crystal & space group & system & functional & remark & result & observed \\
\hline
ZrTiO4 & Cmmm & +4.5% shear strain between [100] and [010] & PET-OMAD-S (machine-learned potential) & without LO-TO splitting & maximum zone-center phonon frequency (no LO-TO splitting) 770 1/cm & unstrained ZrTiO4 (zirconium titanate, Zr/Ti disordered, Pbcn): highest zone-centre phonon = 790 cm⁻¹ (powder, Raman spectroscopy) \\
tetragonal Ba3HfSn2O9 & P4/mmm & - & SCAN & - & average electron effective mass 0.27 m0 & - \\
cubic Ba2ScSbS6 & Fm-3m & - & PET-OMat-S (machine-learned potential) & - & arithmetic mean of the Voigt and Reuss shear moduli 34.28 GPa; Hill Young's modulus E_H 85.93 GPa; single-crystal elastic constant C11 112.6 GPa; single-crystal elastic constant C12 30.82 GPa; single-crystal elastic constant C44 30.46 GPa & - \\
trigonal CuGaSSe & P3m1 & -1% isotropic strain within the (11-20) plane & PET-OMat-S (machine-learned potential) & - & average volume per atom 21.1 A^3/atom & - \\
CoTiAl2 & P4/mmm & - & GGA-PBE & - & density ρ 4.808 g/cm^3; average nearest-neighbour interatomic distance 2.560 angstrom; a 2.836 angstrom; c 6.904 angstrom; average of the 8 shortest interatomic distances from the Ti site 2.839 angstrom & - \\
orthorhombic La2PdCoSi4 & Amm2 & - & MACE-MPA-0 (machine-learned potential) & - & E_f -0.71 eV atom⁻¹ & - \\
trigonal CdZnSeTe & P3m1 & uniaxially strained by -1.5% along [1-100] & PET-MAD-S 1.6 (machine-learned potential) & - & total energy per atom referenced to zero strain 1.159 meV/atom; applied uniaxial stress (σ > 0 for tension) -0.833 GPa & - \\
hexagonal NbSTe & P-6m2 & with the lattice vectors of ReSTe & PBE+D3(BJ) & - & DOS near E_F (about ±0.2 eV) 1.004 states/eV per atom & - \\
zinc blende aluminum phosphide & F-43m & uniaxially strained by -3% along [110] & GFN1-xTB (tight binding) & - & lowest zone-center optical phonon frequency (negative if imaginary) 370.7 1/cm & - \\
BiSb3Se2Te4 & R3m & - & PBE+D3(BJ) & doubtful: the gap is so narrow that the bands may be crossed or inverted & theoretical minimum direct band gap 0.079 eV & - \\
rhombohedral Zn7S2Se5 & R3m & uniaxially strained by +0.75% along [0001] & Stillinger-Weber (force field) & - & average volume per atom 22.0 A^3/atom & - \\
trigonal BeZnSe2 & P3m1 & shear strain of +3% between the [0001] and [11-20] directions & PET-OMat-S+D3(BJ) (machine-learned potential) & - & lowest zone-center optical phonon frequency (negative if imaginary) 69.24 1/cm & - \\
InGaO3 & R-3 & - & PBE0@PBE & - & theoretical energy band gap 3.68 eV & InGaO3 (β-Ga2O3 type, C2/m): band gap = 3.3 eV (approximate) \\
hexagonal zirconium nitride & P6_3/mmc & shear strain of +1.5% between the [11-20] and [0001] directions & PET-OMat-S (machine-learned potential) & - & total energy per atom referenced to zero strain 0.982 meV/atom; tangential stress 1.716 GPa & - \\
monoclinic Sc2InYN4 & P2/m & - & rev-vdW-DF2 & - & theoretical minimum direct band gap 0.768 eV & - \\
In3GaO6 & R3 & -2.4% biaxial strain in the (0001) plane & GW (G0W0 from PBE) & - & theoretical energy band gap 2.96 eV & - \\
tetragonal Rb4K2Ni2O5 & P4_2/mnm & - & PBE+U & - & average volume per atom 21.9 A^3/atom & - \\
Ru2GeSi & P21 & +0.75% uniaxial strain along [010] & HSE & doubtful: the step to a band edge, which was taken from another method's bands, may not hold here & theoretical energy band gap 0.59 eV & unstrained RuSi0.5Ge0.5 (alloy, P213): band gap = 0.2 eV (electrical transport) \\
cubic perovskite CsHgF3 & - & - & SCAN & - & E_f -2.17 eV atom⁻¹ & - \\
tetragonal Cu2ZnSnO4 & P4mm & - & r²SCAN & doubtful: it includes the strain energy of another functional's geometry & E_f -0.89 eV atom⁻¹ & - \\
trigonal Ni2In3 & P-3m1 & - & GGA-PBEsol & - & DOS near E_F (about ±0.2 eV) 0.337 states/eV per atom & - \\
rhombohedral La2CCl & R-3m & - & GGA-PBE & - & DOS near E_F (about ±0.2 eV) 0.394 states/eV per atom; average band velocity magnitude at E_F 4.881 10⁵ m/s & - \\
Sr2ZrTiO6 & Fm-3m & - & SevenNet-0 (machine-learned potential) & - & lowest zone-center optical phonon frequency (negative if imaginary) -142.2 1/cm & - \\
Ni4Zn & R-3m & -1.6% uniaxial strain along [0001] & GGA-PBE & - & a 2.549 angstrom; c 30.08 angstrom; density ρ 8.838 g/cm^3; average nearest-neighbour interatomic distance 2.475 angstrom; minimum distance from Zn to its nearest neighbors 2.521 angstrom; longest Zn bond length in the first coordination shell 2.549 angstrom & - \\